DFT results

compound; space group; expt.; theory; atomic volume [Å^3/atom]
orthorhombic TlF; Pbcm; volume 21.68 Å³/atom (diffraction); DFT (PBE); 26.0